According to DFT-LDA, Pb₄H₈N₂S₂ (C2/c, monoclinic) has an orientationally averaged effective hole mass (harmonic average) of 0.584 m₀. According to GGA-PBEsol, Sc3TiPd12 (P-3m1) has a formation energy from the elements of -0.80 eV/atom. According to r²SCAN, NiAs-type VS has a formation energy from the elements of -1.03 eV/atom. Experiment gives VS (P63/mmc) a formation enthalpy of -188 kJ/mol (B8, 298 K). According to SevenNet-0 (machine-learned potential), AgAlSe2 (P42/m) has a formation energy from the elements of -0.60 eV/atom. According to HSE, RuCo₄Ir₃ (Cm, monoclinic) has a theoretical energy gap of 0.00 eV. According to WC, VCdO₃ (I4/mcm, tetragonal) has a magnetic moment of 0.19 μB/atom. In the lab, VCdO3 (Pnma) shows a net moment of 0.2 μB/atom (roughly, at 2 K, by SQUID magnetometry, on a polycrystal). At the r²SCAN level, CaAs (F-43m, cubic) shows a DOS near EF (about ±0.2 eV) of 3.762 states/eV per atom, a Fermi velocity averaged over the Fermi surface of 0.765 10⁵ m/s and a ΔE (vs. P-62m phase) of 905.0 meV atom⁻¹. According to GGA-PBEsol, TiCuIn₂S₄ (Amm2, orthorhombic) has a density of 4.290 g/cm³, a mean nearest-neighbour distance of 2.373 angstrom, a unit-cell parameter a of 3.840 angstrom, a unit-cell edge length b of 7.427 angstrom, a lattice parameter c of 12.74 angstrom and an average nearest-neighbor distance at the 4-coordinate Ti site of 2.268 angstrom. According to AK13, Hg₃BeS₄ (P-43m, cubic) has an orientationally averaged effective hole mass (harmonic average) of 1.088 m₀. At the SCAN level, Ag₅Pd₄ (C2/m, monoclinic) shows a theoretical energy gap of 0.00 eV. At the DFT-LDA level, ZnCa₂O₃ (P-3m1, trigonal) (remark: doubtful: it includes the strain energy of another functional's geometry) shows a formation energy from the elements of -2.70 eV/atom. According to r2SCAN+rVV10, CrBiBr₆ (C2, monoclinic) has an atomic volume of 31.1 Å³ per atom. According to SevenNet-0 (machine-learned potential), AgCo₂S₄ (Fd-3m, cubic) has a polycrystalline shear modulus in the Voigt-Reuss-Hill approximation of 23.18 GPa, an E_Hill of 64.40 GPa, an elastic tensor component C11 of 118.0 GPa, an elastic tensor component C12 of 86.18 GPa, an elastic tensor component C44 of 29.81 GPa and a Poisson's ratio from the Hill-averaged bulk and shear moduli of 0.389. According to GGA-PBEsol, PbInPd₄Mn₂ (R-3m, rhombohedral) has an atomic volume of 16.2 Å³ per atom. At the GGA-PBEsol level, FeIrPt6 (I4/mmm) (+2% biaxial strain in the (001) plane, other dimensions held) shows a theoretical energy gap of 0.00 eV. At the HSE06+D3(BJ) level, Bi₆S₂Te₇ (C2/m, monoclinic) shows a theoretical Eg (direct) of 0.801 eV. At the PET-OMAD-S+D3(BJ) (machine-learned potential) level, ScCuSe₂ (P3m1, trigonal) shows an incompressibility of 88 GPa. At the PET-MAD-S 1.6 (machine-learned potential) level, tetragonal SrHfO3 (I4/mcm) shows an atomic volume of 13.7 Å³ per atom. At the MACE-MPA-0 (machine-learned potential) level, Mn2Fe5Ni (P4mm) shows a lowest q = 0 optical phonon frequency ν_opt (minus sign if imaginary) of 100.6 cm-1. According to MACE-MPA-0 (machine-learned potential), SnVTi₂ (Cmcm, orthorhombic) has a lowest q = 0 optical phonon frequency ν_opt (minus sign if imaginary) of 86.49 cm-1. According to LAK, Au₂Ba (P6/mmm, hexagonal) has a formation energy from the elements of -0.93 eV/atom. According to r2SCAN+rVV10, VCsCl₃ (P6₃/mmc, hexagonal) (+1.5% biaxial strain in the (0001) plane) (remark: doubtful: the run may have ended in a false, metastable or unconverged electronic or spin state) has a highest spin magnetic moment among all atomic sites of 1.994 μ_B. When unstrained VCsCl3 (P63/mmc) is measured, the ordered moment is 1.97 μB (for V, extrapolated to 0 K, by neutron scattering). According to mBEEF, Al₂STe₂ (Imm2, orthorhombic) has an electron effective mass m* of 0.38 m₀. According to GGA-PBEsol, Al₂In₂PSb₃ (P-4m2, tetragonal) has an elastic tensor component C13 of 40.84 GPa, an elastic tensor component C33 of 78.28 GPa, an elastic tensor component C44 of 34.30 GPa, a Poisson's ratio from the Hill-averaged bulk and shear moduli of 0.283, a Vickers hardness (empirical model) of 4.068 GPa and an isotropic aggregate VP of 4.319 km/s.